Simulation summary

With PET-OMAD-S (machine-learned potential), we obtain for TaNbP2 in Cm a formation enthalpy of -1.07 eV/atom.
With TPSS, we obtain for SiSn in P63mc (+1% (0001) biaxial strain, out-of-plane dimension fixed) (remark: doubtful: the gap is so narrow that the bands may be crossed or inverted) a calculated direct band gap of 0.068 eV.
With HSEsol, we obtain for Ge5SiN8 in Pm (+2% biaxial strain in the (100) plane, other dimensions held) a calculated direct band gap of 3.555 eV.
Calculations on rutile MgF2 in P42/mnm (-0.8% biaxial strain in the (001) plane) with DFT (PBE) yield an E_strain of 1.138 meV per atom and an average in-plane stress (tensile positive) of -1.448 GPa.
Calculations on TaVS2Se2 in P3m1 (at 1.5 GPa) with PBE+D3(BJ) yield a volume per atom of 18.5 Å³/atom.
With DFT (PBE), we obtain for Si5P6O25 in R-3 ((0001) biaxial strain, ε = +1.2%) a lattice constant a of 8.077 angstrom, a lattice constant c of 24.20 angstrom, a crystal density of 2.647 g/cm³, a mean distance to the closest neighbouring atom of 1.566 angstrom, a d_min(Si–first shell) of 1.607 angstrom and a longest center-to-vertex distance in the Si coordination polyhedron of 1.805 angstrom.
With PBE+D3(BJ), we obtain for SnPtS4 in C2/m (at 1 GPa) a lattice constant a of 12.23 angstrom, a unit-cell edge length b of 3.608 angstrom, a lattice constant c of 6.248 angstrom, a crystal density of 6.174 g/cm³, a mean distance to the closest neighbouring atom of 2.422 angstrom and a mean distance between the tin site and the 6 closest atoms of 2.560 angstrom.
Calculations on TiVO4 in I-4m2 ([110]–[001] shear strain: +2.25%) with DFT (LDA) yield a net magnetic moment μ of 0.15 μB per atom.
Calculations on Ca2H2ClBr in P4mm with DFT (PBE) (remark: doubtful) yield a directionally averaged hole effective mass (harmonic mean) of 2.060 m0.
Calculations on cuprous chloride (CuCl) in P4/nmm with MACE-MPA-0 (machine-learned potential) yield a formation enthalpy of -0.46 eV/atom. Measurements on CuCl (nantokite, F-43m) find a formation enthalpy of -137.2 kJ/mol, or -0.711 eV/atom (298 K).
With DFT (PBE), we obtain for Ge3Si3N8 in Pm a directionally averaged hole effective mass (harmonic mean) of 1.290 m0.
Calculations on GaAl2N3 in Cm (ordered Cm structure with 50% unlike-atom pairs) with PET-OMAD-S (machine-learned potential) yield a formation enthalpy of -1.20 eV/atom.
With DFT (PBE), we obtain for Zn2SSe in P-4m2 a formation enthalpy of -0.75 eV/atom.
Calculations on HgZnS2 in P3m1 ((0001) biaxial strain, ε = -2%) with DFT (LDA) yield a calculated Eg of 0.00 eV.
Calculations on SnGe3O8 in Immm with DFT (PBE) yield a calculated direct band gap of 0.870 eV.
Calculations on a sheet of PbSnS2 (+1.5% biaxial strain in its plane) with GLLB-SC yield a calculated direct band gap of 2.709 eV.
Calculations on hafnium(IV) nitride (Hf3N4) in I-43d with HSE06@PBE yield a calculated Eg of 2.99 eV. As measured, Hf3N4 (cubic Th3P4 type, I-43d) has a band gap of 1.8 eV (nearly direct; spectroscopy combined with theory, soft X-ray spectroscopy).
With DFT (r2SCAN), we obtain for Ta3CN2 in Amm2 an electronic density of states near the Fermi level (within about 0.4 eV) of 0.225 states/eV per atom.
With MACE-MPA-0 (machine-learned potential), we obtain for AuLiTe4 in P2/c a volume per atom of 30.2 Å³/atom.
With EAM (force field), we obtain for cubic Laves phase Au2Pb (+1.6% (001) biaxial strain, out-of-plane dimension fixed) a softest optical mode frequency at q = 0 (negative if unstable) of 41.36 cm^-1.
With DFT (PBEsol), we obtain for a free-standing 2D crystal of ReSSe (remark: doubtful) an electron work function of 4.31 eV.
With HSEsol, we obtain for a sheet of CrTaSe4 a calculated Eg of 0.00 eV.
Calculations on cuprite dicopper oxide (under uniaxial strain of +0.75% in the [001] direction) with LDA+U yield a softest optical mode frequency at q = 0 (negative if unstable) of 62.88 cm^-1.
Calculations on InGa3Se3S in P3m1 (-1.2% biaxial strain in the (0001) plane) with SevenNet-l3i5+D3(BJ) (machine-learned potential) yield an E_strain of 2.433 meV per atom and an average in-plane stress (tensile positive) of -1.333 GPa.
Calculations on B2 CoFe with MEAM (force field) yield an incompressibility of 215 GPa. Experimentally, CoFe (Pm-3m) has a bulk modulus of 188 GPa (300 K).
With PBE+D3, we obtain for Sr3In in Fm-3m an electronic density of states near the Fermi level (within about 0.2 eV) of 0.777 states/eV per atom and a mean Fermi speed of 3.589 10⁵ m/s.
With DFT (PBE), we obtain for SrMnO3 in Pm-3m (remark: not the ground state) a Voigt–Reuss–Hill shear modulus of 101.2 GPa, an aggregate Young's modulus Y (VRH) of 251.5 GPa, a single-crystal elastic constant C11 of 280.2 GPa, a single-crystal elastic constant C12 of 104.9 GPa, a single-crystal elastic constant C44 of 111.3 GPa and a largest atomic spin magnetic moment of 2.425 Bohr magnetons. Experimentally, it has an ordered moment of 2.6 μB (for Mn, 77 K, neutron diffraction).
Calculations on AlB2P3 in P3m1 with DFT (LDA) yield an electronic density of states near the Fermi level (within about 0.4 eV) of 0.301 states/eV per atom.
Calculations on Ba2OBr2 in Ibam (in the Ba2OI2 lattice) with DFT (LDA) yield a mean distance to the closest neighbouring atom of 2.890 angstrom and a mean distance between the bromine site and the 10 closest atoms of 3.689 angstrom.
Calculations on K2Zn2Cr2O7 in Pnn2 with PBE+U yield a formation enthalpy of -1.88 eV/atom.
With vdW-DF-cx, we obtain for MoSnS3Se in P3m1 (remark: doubtful: it includes the strain energy of another functional's geometry) a formation enthalpy of -0.49 eV/atom.
With GFN1-xTB (tight binding), we obtain for GeSi5 in P3m1 (+1% biaxial strain in the (0001) plane) a CBM effective mass of 0.32 m0.